monoclinic LuMoO4 (C2/c, no. 15) by r2SCAN+rVV10 → formation energy -2.94 eV atom⁻¹
trigonal Y2Ag2InSn (P3m1, no. 156), (10-12) facet by learned potential, on a structure that it relaxed and DFT didn't → oxygen adsorption energy predicted by a machine-learning interatomic potential on a structure optimised by the potential rather than by DFT -2.61 eV, OH adsorption energy E_ads by machine-learned force field (MLFF-optimised geometry, not re-optimised with DFT) -2.27 eV, O adsorption energy minus OH adsorption energy from a machine-learned potential (geometry optimised with that potential, not DFT) -0.34 eV
stannite-type CuZn2GaSe4, (102) facet by the study of adsorption in HSE06+D4 (starting from r2SCAN's structures) → adsorption energy E_ads of CO calculated using HSE06 with the D4 dispersion correction -0.69 eV
BaPd2Zn3 (P6/mmm) by DFT (r2SCAN) → bulk elastic modulus 79 GPa
tsumoite (bismuth monotelluride) by vdW-DF-cx → cell volume per atom 33.9 A^3/atom; vs experimental value: volume 33.89 Å³/atom (diffraction)
orthorhombic Li2BaSnSe4 (Ama2, no. 40) by HSE06+D3 → cell volume per atom 26.2 A^3/atom
theta-dinickel silicide (P6_3/mmc, no. 194), (11-20) facet, non-spin-polarized by DFT (r2SCAN) → electron work function 5.09 eV; vs experimental value: Ni2Si (Pnma): work function 4.94 eV
hexagonal ScAuIn (P-62c, no. 190) by DFT (r2SCAN) → density ρ 9.69 g cm⁻³, energy above the lowest-energy combination of other phases -40 meV atom⁻¹, cohesive energy per atom 4.03 eV atom⁻¹, electronic DOS g(EF) 0.28 per eV per atom
YMgGa (P-62m) by DFT (r2SCAN) → total magnetic moment per atom 0.00 Bohr magnetons per atom
cubic ThCuIn (F-43m, no. 216) by DFT (PBEsol) → formation energy -0.29 eV atom⁻¹
tetragonal CaMgAl3 (I-4m2, no. 119), (110) facet by DFT (r2SCAN) → electron work function 3.91 eV
rhombohedral SrCu4As2 (R-3m, no. 166), (10-14) facet by DFT (PBEsol) → surface energy per unit area 0.85 J m-2